Computed values

the manganese cobalt antimonide MnCoSb<sub>4</sub> (space group P2/m, monoclinic) was studied in MACE-MPA-0 (machine-learned potential), where its V/N equals 21.2 Å^3/atom.
NiAl (nickel monoaluminide) (space group P6/mmm, hexagonal) was studied in MACE-MPA-0 (machine-learned potential), where its V/N equals 14.2 Å^3/atom. In the lab, NiAl (Pm-3m) shows a volume of 11.96 Å³/atom (diffraction).
Within GGA-PBEsol, the cadmium mercury zinc telluride CdHgZnTe<sub>3</sub> (space group Imm2, orthorhombic) is found to have a V/N of 32.2 Å^3/atom.
the Mg-Bi compound Mg<sub>3</sub>Bi (space group Pm-3m, cubic) was studied in GGA-PBEsol, where its V/N equals 23.7 Å^3/atom.
the cesium rubidium platinum iodide CsRbPtI<sub>6</sub> (space group F-43m, cubic) was studied in LAK, where its V/N equals 42.5 Å^3/atom.
Within SevenNet-l3i5 (machine-learned potential), the W-Pt compound WPt (space group Pmma, orthorhombic) is found to have a V/N of 15.6 Å^3/atom.
CaPbHf2O6 (space group I-42m) was studied in GGA-PBE, where its V/N equals 13.6 Å^3/atom.
Within PET-OMat-S (machine-learned potential), NiB (space group Pnma) is found to have a V/N of 8.0 Å^3/atom. As measured, NiB (Cmcm) has a volume of 8.02 Å³/atom (diffraction).
wurtzite gallium(III) antimonide was studied in PET-OMat-S+D3(BJ) (machine-learned potential), where its V/N equals 28.8 Å^3/atom.
Within GGA-PBE, Ag<sub>3</sub>ClF<sub>2</sub> (space group I4/mmm, tetragonal) is found to have a V/N of 18.0 Å^3/atom.
Within GGA-PBEsol, Ba<sub>2</sub>N (dibarium nitride) (space group R-3m, rhombohedral) is found to have a V/N of 33.8 Å^3/atom. In experiments on it, the volume is 35.03 Å³/atom (293 K, diffraction).
Within GGA-PBE, Pt (platinum) (space group Fm-3m, cubic) is found to have a V/N of 15.7 Å^3/atom. In the lab, it shows a volume of 15.08 Å³/atom (diffraction).
Within LDA, ordered KTa<sub>0.5</sub>Nb<sub>0.5</sub>O<sub>3</sub> (space group I4mm, tetragonal) is found to have a V/N of 12.4 Å^3/atom.
Within LDA, the yttrium gallium oxide YGaO<sub>3</sub> (space group I4/mcm, tetragonal) is found to have a V/N of 10.7 Å^3/atom.
ordered MgS<sub>0.75</sub>Te<sub>0.125</sub>Se<sub>0.125</sub> (space group Pm, monoclinic) was studied in GGA-PBE, where its V/N equals 24.7 Å^3/atom.
Within r²SCAN, MgGeCS (space group Pmm2) is found to have a V/N of 16.7 Å^3/atom.
Within GGA-PBEsol, InGa<sub>5</sub>P<sub>3</sub>Sb<sub>2</sub>As (space group Pm, monoclinic) is found to have a V/N of 24.0 Å^3/atom.
Within LDA, GaAl<sub>2</sub>N<sub>2</sub>As (space group I-4m2, tetragonal) is found to have a V/N of 13.8 Å^3/atom.
Within optB88-vdW, ordered NbAs<sub>0.5</sub>P<sub>0.5</sub> (space group Imm2, orthorhombic) is found to have a V/N of 17.2 Å^3/atom.
TiNbO4 (space group Cmmm) was studied in SevenNet-l3i5 (machine-learned potential), where its V/N equals 11.5 Å^3/atom.
PdIrCo3 (space group P2/m) was studied in GGA-PBEsol, where its V/N equals 12.3 Å^3/atom.
ordered GaTe<sub>0.25</sub>Se<sub>0.5</sub>S<sub>0.25</sub> (space group P2/m, monoclinic) was studied in PET-OMat-S+D3(BJ) (machine-learned potential), where its V/N equals 25.2 Å^3/atom.
the Na-Li-Zn-Ga compound NaLi<sub>5</sub>ZnGa<sub>2</sub> (space group Cm, monoclinic) was studied in PET-OMat-S (machine-learned potential) (remark: doubtful), where its V/N equals 19.2 Å^3/atom.
cubic BaZrO3 (space group Pm-3m) was studied in GGA-PBE, where its V/N equals 15.1 Å^3/atom. In experiments on it, the volume is 14.73 Å³/atom (diffraction).
Sc (scandium) (space group Fm-3m, cubic) was studied in LDA, where its V/N equals 22.5 Å^3/atom. As measured, it has a volume of 23.41 Å³/atom (diffraction).
the potassium titanium lead oxide K<sub>8</sub>TiPbO<sub>8</sub> (space group P1, triclinic) was studied in r²SCAN+rVV10, where its V/N equals 19.6 Å^3/atom.
ordered Cd<sub>0.5</sub>Zn<sub>0.5</sub>Se<sub>0.5</sub>Te<sub>0.5</sub> (space group R3m, rhombohedral) was studied in GGA-PBEsol, where its V/N equals 28.1 Å^3/atom.
the mercury aluminum telluride HgAl<sub>2</sub>Te<sub>4</sub> (space group C2, monoclinic) was studied in MACE-MPA-0+D3(BJ) (machine-learned potential), where its V/N equals 32.2 Å^3/atom.
Within GGA-PBEsol, Al3As2Sb (space group Imm2) is found to have a V/N of 24.9 Å^3/atom.
ordered Al<sub>0.25</sub>In<sub>0.25</sub>Ga<sub>0.5</sub>As (space group Pm, monoclinic) was studied in MACE-MPA-0 (machine-learned potential), where its V/N equals 25.1 Å^3/atom.
the bismuth gallium oxide BiGaO<sub>3</sub> (space group R3c, rhombohedral) was studied in GGA-PBE, where its V/N equals 12.6 Å^3/atom.
half-Heusler ScPtSb was studied in GGA-PBEsol, where its V/N equals 21.0 Å^3/atom.